Simulation summary

compound & space group & system & lab value & method & remark & average volume per atom [Å3/atom] \\
\hline
cubic neodymium monosulfide (NdS) & Fm$\bar{3}$m & ε_[001] = -1.2%, uniaxial & unstrained NdS (Fm-3m): volume = 23.03 Å³/atom (diffraction) & CHGNet 0.3.0 (machine-learned potential) & - & 23.6 \\
cubic V$_4$CN$_3$ & Pm$\bar{3}$m & at p = 7.5 GPa & - & PET-MAD-S 1.6 (machine-learned potential) & - & 8.5 \\
trigonal cadmium chloride (CdCl$_2$) & P$\bar{3}$m1 & - & CdCl2 (R-3m): volume = 24.94 Å³/atom (diffraction) & optB88-vdW & - & 25.2 \\
monoclinic WSiC$_2$ & Cm & - & - & DFT-PBEsol & - & 11.5 \\
rhombohedral Ga$_5$P$_2$As$_3$ & R3m & ε_[11$\bar{2}$0] = +2.25%, uniaxial & - & GFN1-xTB (tight binding) & - & 23.6 \\
Nb2O5 & Pmmn & - & Nb2O5 (C2/c): volume = 11.91 Å³/atom (diffraction) & SevenNet-0+D3(BJ) (machine-learned potential) & - & 14.5 \\
rhombohedral cesium lutetium fluoride (CsLuF$_4$) & R$\bar{3}$m & - & - & DFT-PBEsol & doubtful & 17.1 \\
trigonal ScGe$_2$SbTe$_5$ & P3m1 & (0001)-plane biaxial strain: -2% & - & DFT (LDA) & - & 27.1 \\